Simulation summary

HISS gives hcp Au [No. 194] a volume of 17.5 Å³ per atom. Experiment gives Au (P63/mmc) a volume of 17.77 Å³/atom (diffraction).